## manganese chromium sulfide MnCr2S4 (space group P-1)
DFT-LDA results
maximum local spin moment: 4.067 μB
experiment: MnCr2S4 (Fd-3m): ordered moment = 4.7 μB (powder, for Mn, 4.2 K, neutron diffraction)

## vacancy-ordered double perovskite Cs2RuBr6
LAK results
maximum local spin moment: 1.499 μB